{"compound": "AlB6N7", "space_group": "C2", "system": "Ga substituting for B (site 3 of 3), 1 in 24", "method": "DFT-r2SCAN", "unit cell dimension a [Å]": 8.353, "lattice parameter b [Å]": 3.763, "c [Å]": 5.979, "mean dopant-site bond length (CN = 4) [Å]": 1.833, "relative change in volume per atom [%]": 2.738}
{"compound": "tetragonal CsHS", "space_group": "I4/m, no. 87", "measured": "a = 8.202, c = 9.024 Å (powder diffraction)", "method": "DFT-HSE06", "unit cell dimension a [Å]": 8.366, "c [Å]": 9.222, "calculated density [g/cm³]": 3.416, "average distance from each atom to its closest neighbor [Å]": 1.987, "shortest interatomic distance [Å]": 1.347}
{"compound": "hexagonal ZrO", "system": "Pt on the Zr site (3-fold site), 5.56% Pt", "method": "DFT-r2SCAN", "unit cell dimension a [Å]": 5.288, "c [Å]": 3.194, "mean dopant-site bond length (CN = 3) [Å]": 2.477, "relative change in volume per atom [%]": 0.155}
{"compound": "tetragonal Ga3As2Sb", "space_group": "P-4m2, no. 115", "system": "Ge on the Sb site, 1 in 4", "method": "DFT-r2SCAN", "unit cell dimension a [Å]": 4.069, "c [Å]": 17.58, "mean dopant-site bond length (CN = 4) [Å]": 2.459, "relative change in volume per atom [%]": -1.953}
{"compound": "orthorhombic BaLaNO", "space_group": "Pca21, no. 29", "method": "DFT-HSE06", "unit cell dimension a [Å]": 7.345, "lattice parameter b [Å]": 8.533, "c [Å]": 6.016, "calculated density [g/cm³]": 5.395, "average distance from each atom to its closest neighbor [Å]": 2.445, "shortest interatomic distance [Å]": 2.388}
{"compound": "trigonal InGa2N2As", "space_group": "P3m1, no. 156", "method": "DFT-r2SCAN", "unit cell dimension a [Å]": 3.570, "c [Å]": 17.69}
{"compound": "stannite Cu2ZnSiTe4", "system": "vanadium on the Zn site, 1 in 5", "method": "DFT-r2SCAN", "unit cell dimension a [Å]": 6.008, "c [Å]": 11.83, "mean dopant-site bond length (CN = 4) [Å]": 2.711, "relative change in volume per atom [%]": 0.440}
{"compound": "rhombohedral HfTi3Cr3N7", "space_group": "R3m, no. 160", "method": "DFT-PBEsol", "unit cell dimension a [Å]": 3.006, "c [Å]": 49.60}
{"compound": "rhombohedral GeCr2VSe6", "space_group": "R3, no. 146", "system": "Bi on the Ge site, 1 in 4", "method": "DFT-r2SCAN", "unit cell dimension a [Å]": 6.508, "c [Å]": 17.38, "mean dopant-site bond length (CN = 6) [Å]": 2.830, "relative change in volume per atom [%]": 2.231}
{"compound": "Mg2YPd", "space_group": "Cmcm", "system": "Cu substituting for Pd, 1 in 6", "method": "DFT-r2SCAN", "unit cell dimension a [Å]": 4.198, "lattice parameter b [Å]": 10.15, "c [Å]": 8.228, "mean dopant-site bond length (CN = 9) [Å]": 2.838, "relative change in volume per atom [%]": -0.278}
{"compound": "AgCu2PS4", "space_group": "Pmn21", "system": "Pb substituting for Cu, 1 in 8", "method": "DFT-r2SCAN", "unit cell dimension a [Å]": 7.603, "lattice parameter b [Å]": 6.409, "c [Å]": 6.390, "mean dopant-site bond length (CN = 4) [Å]": 2.763, "relative change in volume per atom [%]": 5.289}
{"compound": "orthorhombic BaPd5Ga2", "space_group": "Immm, no. 71", "method": "DFT-r2SCAN", "unit cell dimension a [Å]": 4.036, "lattice parameter b [Å]": 7.105, "c [Å]": 10.34}